{"compound": "tetragonal Na2MgSiTe4", "space_group": "I-42m", "system": "constrained to the Na2MgSiSe4 lattice", "method": "LDA+SOC", "calculated lowest direct bandgap [eV]": 0.172}
{"compound": "ScCoH6", "space_group": "R-3m", "method": "DFT-HSE06", "calculated lowest direct bandgap [eV]": 2.050}
{"compound": "antiferroelectric potassium cyanide", "method": "SCAN0", "calculated lowest direct bandgap [eV]": 8.201}
{"compound": "orthorhombic In2Al2As3Sb", "space_group": "Amm2", "method": "mBEEF", "calculated lowest direct bandgap [eV]": 0.255}
{"compound": "trigonal MgZn5Te6", "space_group": "P3m1", "system": "+1.6% biaxial strain parallel to (10-10), zero out-of-plane strain", "method": "DFT-r2SCAN", "calculated lowest direct bandgap [eV]": 1.626}
{"compound": "orthorhombic silicon carbide (SiC)", "space_group": "Imm2", "system": "(100) plane strained biaxially by +0.8%", "measured": "unstrained SiC (cubic, F-43m): smallest direct gap = 6.0 eV (300 K)", "method": "evGW0@r2SCAN", "calculated lowest direct bandgap [eV]": 2.486}
{"compound": "monoclinic SrLa2TiO6", "space_group": "C2/m", "method": "B3PW91", "calculated lowest direct bandgap [eV]": 5.132}
{"compound": "orthorhombic yttrium indium oxide", "method": "DSH+SOC", "calculated lowest direct bandgap [eV]": 5.422}
{"compound": "rhombohedral RbAlC2O6", "space_group": "R-3", "method": "DD-r2SCANH", "calculated lowest direct bandgap [eV]": 9.608}
{"compound": "monoclinic Hg3ZnSeTe3", "space_group": "Pm", "method": "r2SCAN+SOC", "remark": "doubtful: the gap is so narrow that the bands may be crossed or inverted", "calculated lowest direct bandgap [eV]": 0.054}
{"compound": "trigonal HgZn7Te8", "space_group": "P3m1", "method": "DFT-HSE06", "calculated lowest direct bandgap [eV]": 1.395}
{"compound": "K3Sc3Se2STe3", "space_group": "Cm", "system": "-0.8% uniaxial strain along [100]", "method": "LDA+SOC", "calculated lowest direct bandgap [eV]": 0.990}
{"compound": "Ba3Sc4O9", "space_group": "R-3m", "system": "on the lattice of Ba3Lu4O9", "method": "SCAN0", "calculated lowest direct bandgap [eV]": 5.794}
{"compound": "rhombohedral AuGeAs", "space_group": "R3m", "method": "evGW0@r2SCAN", "calculated lowest direct bandgap [eV]": 2.044}
{"compound": "wurtzite BeS", "space_group": "P63mc", "system": "at 4 GPa", "method": "HSE12s", "calculated lowest direct bandgap [eV]": 6.296}
{"compound": "Hf2PtNiGe2", "space_group": "P-4m2", "method": "TASK", "calculated lowest direct bandgap [eV]": 0.848}
{"compound": "aluminum antimonide (AlSb)", "system": "(001) plane strained biaxially by -1.2%", "measured": "unstrained AlSb (F-43m): smallest direct gap = 2.22 eV (300 K)", "method": "rSCAN", "calculated lowest direct bandgap [eV]": 2.018}
{"compound": "tetragonal Rb2MgH4", "space_group": "I4/mmm", "method": "DFT (LDA)", "calculated lowest direct bandgap [eV]": 3.329}
{"compound": "hexagonal CaHSCl", "space_group": "P6_3mc", "system": "constrained to the SrHSCl lattice", "method": "DFT-HSE06", "calculated lowest direct bandgap [eV]": 5.188}
{"compound": "CuAu-ordered copper aluminum diselenide", "measured": "CuAlSe2 (I-42d): band gap = 2.5 eV (optical absorption and thermoreflectance)", "method": "DFT (LDA)", "calculated lowest direct bandgap [eV]": 1.036}
{"compound": "orthorhombic In3GaAl2As6", "space_group": "Pmm2", "method": "SOGGA11-X", "calculated lowest direct bandgap [eV]": 2.901}
{"compound": "Ba2CN2F2", "space_group": "P-3m1", "system": "on the lattice of Sr2CN2F2", "method": "B1WC", "calculated lowest direct bandgap [eV]": 5.565}
{"compound": "MgZnO2", "space_group": "P-4m2", "measured": "MgZnO2 (alloy, P63mc): band gap = 4.5 eV (film)", "method": "DFT-r2SCAN", "calculated lowest direct bandgap [eV]": 2.511}
{"compound": "cubic TiIrZnAl", "space_group": "F-43m", "method": "BLYP", "remark": "doubtful: the gap is so narrow that the bands may be crossed or inverted", "calculated lowest direct bandgap [eV]": 0.726}